{"formula": "CuAsS2", "sg": "Pnma", "xc": "r²SCAN+rVV10", "V/N [Å^3/atom]": 18.9}
{"formula": "InScTe2", "sg": "I4/mcm", "xc": "r²SCAN+rVV10", "V/N [Å^3/atom]": 32.6}
{"formula": "In23SnGeBi23", "sg": "Pm", "xc": "r²SCAN+rVV10", "V/N [Å^3/atom]": 30.3}
{"formula": "TiZrC2", "sg": "R-3m", "xc": "LDA", "V/N [Å^3/atom]": 11.1}
{"formula": "In2Se3", "sg": "R3m", "xc": "r²SCAN+rVV10", "V/N [Å^3/atom]": 27.4, "lab value": "volume = 27.25 Å³/atom (diffraction)"}
{"formula": "AlGaIr2Ca", "sg": "P4/nmm", "xc": "r²SCAN+rVV10", "V/N [Å^3/atom]": 17.7}
{"formula": "Ga2Co", "sg": "P4/mmm", "xc": "r²SCAN+rVV10", "V/N [Å^3/atom]": 14.5}
{"formula": "Ag3NaO4", "sg": "Pm-3n", "xc": "r2SCAN", "V/N [Å^3/atom]": 12.7}
{"formula": "NiSiF6", "sg": "R-3", "xc": "r²SCAN+U", "V/N [Å^3/atom]": 10.8}
{"formula": "Re8Al9Ge7H", "sg": "Pm", "case": "no spin", "xc": "r2SCAN", "V/N [Å^3/atom]": 13.9}
{"formula": "PdAlGe2Ir2Te3", "sg": "P21/c", "xc": "r²SCAN+rVV10", "V/N [Å^3/atom]": 20.3}
{"formula": "AlBa2PS2", "sg": "Pnma", "xc": "HSE06", "V/N [Å^3/atom]": 27.2}